Calculated properties

Crystal, Symmetry, System, Method, Remark, Result, lab value
SrRu2GeAs, I4mm, -, HISS, -, lowest optical-branch frequency at the BZ center (negative for an imaginary mode) 120.4 cm⁻¹, -
Ba2CaLaSb2, P-4m2, -, HISS, -, lowest optical-branch frequency at the BZ center (negative for an imaginary mode) -86.05 cm⁻¹, -
AuAlS2, P2/c, "under uniaxial strain of +2.25% in the [001] direction, other dimensions fixed", PET-OMat-S+D3(BJ) (machine-learned potential), -, lowest optical-branch frequency at the BZ center (negative for an imaginary mode) 44.85 cm⁻¹, -
CaYAgSe3, Cmcm, -, PET-MAD-S 1.6+D3(BJ) (machine-learned potential), -, lowest optical-branch frequency at the BZ center (negative for an imaginary mode) 44.07 cm⁻¹, -
InGaY2N4, R3m, -, r²SCAN, -, lowest optical-branch frequency at the BZ center (negative for an imaginary mode) 44.34 cm⁻¹, -
MnRuAs4, P2/m, -, r²SCAN, doubtful, lowest optical-branch frequency at the BZ center (negative for an imaginary mode) 118.5 cm⁻¹, -
Sc4SiSe3, I4/mmm, +1% uniaxial strain along [100], PBEsol, -, lowest optical-branch frequency at the BZ center (negative for an imaginary mode) 93.96 cm⁻¹, -
TiV4W, F-43m, +2% biaxial strain in the (001) plane, r²SCAN, -, lowest optical-branch frequency at the BZ center (negative for an imaginary mode) 139.7 cm⁻¹, -
NaLi3B2F10, C2/m, +0.5% biaxial strain in the (001) plane, PBEsol, -, lowest optical-branch frequency at the BZ center (negative for an imaginary mode) -61.26 cm⁻¹, -
HfSn3O8, Pm, -, r²SCAN, -, lowest optical-branch frequency at the BZ center (negative for an imaginary mode) 46.40 cm⁻¹; mean clamped-ion dielectric constant 3.788; zero-frequency electronic refractive index (directional average) 1.946, -
Mg4SnSiO8, I-4, -, r²SCAN, -, lowest optical-branch frequency at the BZ center (negative for an imaginary mode) 103.4 cm⁻¹; mean clamped-ion dielectric constant 2.870; zero-frequency electronic refractive index (directional average) 1.694; extraordinary minus ordinary refractive index 0.001, -
YFe2GeSi, I4mm, +0.75% (001) biaxial strain, PBEsol, -, lowest optical-branch frequency at the BZ center (negative for an imaginary mode) 145.4 cm⁻¹, -
Ga3AlP2Bi2, P3m1, -, PBEsol, -, lowest optical-branch frequency at the BZ center (negative for an imaginary mode) 24.55 cm⁻¹, -
AgCdGaSe3, Cm, -, PET-OMat-S (machine-learned potential), -, lowest optical-branch frequency at the BZ center (negative for an imaginary mode) 32.61 cm⁻¹, -
NiAgBi4, P4/mmm, -, LDA, -, lowest optical-branch frequency at the BZ center (negative for an imaginary mode) 42.74 cm⁻¹, -
spinel MgV2O4, Fd-3m, -, MACE-MPA-0 (machine-learned potential), not the ground state, lowest optical-branch frequency at the BZ center (negative for an imaginary mode) 54.09 cm⁻¹, -
Mo3S5Se, P3m1, -, rVV10, -, lowest optical-branch frequency at the BZ center (negative for an imaginary mode) 24.67 cm⁻¹, -
CdMnTe2, Pmm2, lattice parameters set to CdZnTe2 values, r²SCAN, -, lowest optical-branch frequency at the BZ center (negative for an imaginary mode) 23.73 cm⁻¹, -
ZrMnCoGe, F-43m, "(001) in-plane biaxial strain of +3%, no out-of-plane cell relaxation", r²SCAN, -, lowest optical-branch frequency at the BZ center (negative for an imaginary mode) 166.0 cm⁻¹, -
InGaP2, R3m, -, PBEsol, -, lowest optical-branch frequency at the BZ center (negative for an imaginary mode) 45.68 cm⁻¹, -
YSc3O8, Cm, -, MACE-MPA-0 (machine-learned potential), -, lowest optical-branch frequency at the BZ center (negative for an imaginary mode) 140.5 cm⁻¹, -
Ag2Zn3, P-3m1, -, PET-MAD-S 1.6 (machine-learned potential), -, lowest optical-branch frequency at the BZ center (negative for an imaginary mode) 53.22 cm⁻¹, -
NbFeSb half-Heusler, -, -2% (001) biaxial strain, PBEsol, -, lowest optical-branch frequency at the BZ center (negative for an imaginary mode) 200.4 cm⁻¹; Tr(κL)/3 at 300 K 30.90 W/(m·K); in-plane (⊥ c) lattice thermal conductivity at 300 K 31.96 W/(m·K); c-axis component of the lattice thermal conductivity tensor at 300 K 28.78 W/(m·K); Tr(κL)/3 at 300 K with zero isotopic mass variance 31.21 W/(m·K), "unstrained NbFeSb (F-43m): thermal conductivity = 17 W/(m K) (polycrystal, 295 K)"
Ba2Ga3Sn, Pmm2, -, PBEsol, -, lowest optical-branch frequency at the BZ center (negative for an imaginary mode) 33.00 cm⁻¹, -
AgTeF6, Fm-3m, +0.8% biaxial strain in the (111) plane, PET-MAD-S 1.6 (machine-learned potential), -, lowest optical-branch frequency at the BZ center (negative for an imaginary mode) 35.07 cm⁻¹, -
Mg3GeS4, I-42m, -, SevenNet-0 (machine-learned potential), -, lowest optical-branch frequency at the BZ center (negative for an imaginary mode) 75.06 cm⁻¹, -
Cd5ZnSSe5, R3, +1% biaxial strain in the (0001) plane, HSE06, -, lowest optical-branch frequency at the BZ center (negative for an imaginary mode) 40.45 cm⁻¹, -
PdTe2, P-3m1, "+2% uniaxial strain along [11-20], other dimensions held", HSE06, -, lowest optical-branch frequency at the BZ center (negative for an imaginary mode) 63.11 cm⁻¹, -
Al2B3N5, Imm2, under an applied pressure of 6 GPa, r²SCAN, -, lowest optical-branch frequency at the BZ center (negative for an imaginary mode) 255.6 cm⁻¹; Tr(κL)/3 at 300 K 114.4 W/(m·K); Tr(κL)/3 at 300 K with zero isotopic mass variance 119.1 W/(m·K), -
Ti3MoCuNi, I4/mmm, -1% (110) biaxial strain, EAM (force field), -, lowest optical-branch frequency at the BZ center (negative for an imaginary mode) 73.44 cm⁻¹, -
Cd6Te5Se, Cm, +1.5% (010) biaxial strain, HSE06, -, lowest optical-branch frequency at the BZ center (negative for an imaginary mode) 29.27 cm⁻¹, -
NiPbF6, R-3, -, PET-OMat-S (machine-learned potential), -, lowest optical-branch frequency at the BZ center (negative for an imaginary mode) 109.8 cm⁻¹, -